PBEsol gives Ba2Te4Zr (I4/mmm, No. 139) a volume per atom of 37.4 Å3/atom. EAM (force field) gives FeNiPdPt (Cmmm, No. 65) a volume per atom of 12.8 Å3/atom. LDA predicts that Cl4Hf (P2/c, No. 13) ((001) plane strained biaxially by -0.75%) has a volume per atom of 24.3 Å3/atom. Measurements on unstrained Cl4Hf (P2/c) find a volume of 27.35 Å³/atom (diffraction). rigid-ion Morse (force field) gives MgO3Si (Cm, No. 8) ((100) plane strained biaxially by -1.5%) a volume per atom of 10.0 Å3/atom. Experimentally, unstrained MgO3Si (Pbca) has a volume of 10.41 Å³/atom (diffraction). LDA gives TiNbGa2 (Pmmm) (-0.75% biaxial strain in the (001) plane) a volume per atom of 15.0 Å3/atom. PBE predicts that Y2Hf2O7 (C2/m) has a volume per atom of 16.3 Å3/atom. rigid-ion Morse (force field) gives SrSnO3 (Imma) (+1.5% biaxial strain in the (001) plane) a volume per atom of 13.7 Å3/atom. In experiments on unstrained SrSnO3 (Pnma), the volume is 13.07 Å³/atom (diffraction). PET-OMAD-S (machine-learned potential) gives BaO6SrTi2 (Pm, No. 6) (+3% strain applied along the [100] axis) a volume per atom of 12.4 Å3/atom. PBE gives Cu5Pd4Sn3 (P3m1, No. 156) a volume per atom of 15.6 Å3/atom. PET-OMat-S (machine-learned potential) predicts that Co4Hf3Ni2Si6 (F222, No. 22) has a volume per atom of 13.4 Å3/atom. PBE predicts that TaW (Cmmm, No. 65) ((100) plane strained biaxially by -3.6%) has a volume per atom of 16.4 Å3/atom. optB88-vdW gives AlNb4Te8 (F-43m, No. 216) ((111) plane strained biaxially by +1.5%) a volume per atom of 28.2 Å3/atom. PBEsol predicts that ZrMoSiGe (P4/mmm) has a volume per atom of 16.0 Å3/atom. SevenNet-0 (machine-learned potential) predicts that CaO8Zr4 (R-3m, No. 166) has a volume per atom of 15.6 Å3/atom. MACE-MPA-0 (machine-learned potential) predicts that LaYLu2O6 (R32) has a volume per atom of 14.4 Å3/atom. PBE predicts that CaO2RuSe (P4/mmm, No. 123) has a volume per atom of 16.3 Å3/atom. LDA predicts that PbSnSe2 (P4mm) has a volume per atom of 25.6 Å3/atom. r²SCAN+D3(BJ) gives O4Sb2Sn (R-3m, No. 166) (at 0.5 GPa) a volume per atom of 15.5 Å3/atom. LDA predicts that AgIn2LiS4 (I-4, No. 82) has a volume per atom of 22.3 Å3/atom. r²SCAN+rVV10 predicts that CN3Nb2V2 (Imm2, No. 44) (+3% strain applied along the [001] axis) has a volume per atom of 10.0 Å3/atom. LDA predicts that Pb3Si3Sn2 (Pm, No. 6) (at 3 GPa) has a volume per atom of 28.3 Å3/atom. rVV10 predicts that Au2Bi (Fd-3m, No. 227) has a volume per atom of 22.5 Å3/atom. As measured, it has a volume of 20.87 Å³/atom (diffraction). PBEsol predicts that O6PbSrTi2 (I-42m, No. 121) has a volume per atom of 11.9 Å3/atom. PBEsol gives AlAsGa3P3 (Cm, No. 8) ((010) plane strained biaxially by -1.5%) a volume per atom of 20.4 Å3/atom. CHGNet 0.3.0 (machine-learned potential) gives HfNbO4 (R-3m) (+2.4% uniaxial strain along [0001]) a volume per atom of 10.9 Å3/atom. SevenNet-l3i5 (machine-learned potential) predicts that AuBr6Cs2In (P4/mmm, No. 123) has a volume per atom of 35.7 Å3/atom. GFN1-xTB (tight binding) gives C5NbSi4 (I-4m2, No. 119) a volume per atom of 11.8 Å3/atom. LDA gives Br4CZn4 (I4/mmm, No. 139) a volume per atom of 16.8 Å3/atom. PBEsol gives AlGaMgO4 (R3m, No. 160) ((11-20) plane strained biaxially by +1.2%) a volume per atom of 10.5 Å3/atom. LDA gives O6Se2TiZr3 (Pm, No. 6) a volume per atom of 14.3 Å3/atom. PET-OMat-S (machine-learned potential) gives AsBaCeNaO6 (F-43m, No. 216) a volume per atom of 13.9 Å3/atom. r²SCAN+D3(BJ) predicts that MoSe8TiW2 (Pmm2, No. 25) has a volume per atom of 20.8 Å3/atom.